Calculated properties

PBEsol predicts that Na (Im-3m) has a volume of 36 Å³ per atom. Measurements on it find a volume of 37.71 Å³/atom (5 K, diffraction).